- CoNi3Si8 (Cmmm), -1.5% uniaxial strain along [001]: GFN1-xTB (tight binding) atomic volume 14.5 Å³ per atom
- Ga5AlN6 (P3m1): GFN1-xTB (tight binding) atomic volume 12.9 Å³ per atom
- indium gallium arsenide (InGaAs₂) (P3m1, No. 156): LDA atomic volume 24.9 Å³ per atom
- B31 rhodium germanide: PBEsol atomic volume 14.8 Å³ per atom [observed: volume 15.01 Å³/atom (diffraction)]
- Fe₂PtPd intermetallic (I4/mmm, No. 139): PBEsol atomic volume 13.3 Å³ per atom
- HfTiGe₂O₈ (I-42m, No. 121): MACE-MPA-0 (machine-learned potential) atomic volume 10.6 Å³ per atom
- thorium bismuth nitride (Th₂BiN₂) (I4/mmm, No. 139), under an applied pressure of 2 GPa: optB86b-vdW atomic volume 22.4 Å³ per atom [observed: Th2BiN2 (I4/mmm) at ambient pressure: volume 22.62 Å³/atom (diffraction)]
- potassium vanadium hydride (KVH₃) (Pm-3m, No. 221): PET-OMat-S (machine-learned potential) atomic volume 12.1 Å³ per atom
- NaLiTaNbO₆ (R3, No. 146): PET-MAD-S 1.6 (machine-learned potential) atomic volume 11.3 Å³ per atom
- MoTaS₂Se₂ (P-6m2, No. 187): PBE+D3(BJ) atomic volume 19.2 Å³ per atom
- Nb₃Co₃GeSi₂ (P-6, No. 174): SevenNet-l3i5 (machine-learned potential) atomic volume 13.9 Å³ per atom
- VN (vanadium nitride) (P6₃/mmc, No. 194): rSCAN atomic volume 8.6 Å³ per atom [observed: VN (Fm-3m): volume 8.77 Å³/atom (diffraction)]
- SnGeN₂ (I-42d, No. 122): PBE atomic volume 15.1 Å³ per atom
- GaCu₂ intermetallic (I4/mmm, No. 139): PET-MAD-S 1.6 (machine-learned potential) atomic volume 12.5 Å³ per atom
- rutile hafnium oxide: PW91 atomic volume 12.8 Å³ per atom [observed: HfO2 (P21/c): volume 11.53 Å³/atom (diffraction)]
- W3MoO12 (I4mm), -0.5% biaxial strain in the (001) plane: PBEsol atomic volume 13.9 Å³ per atom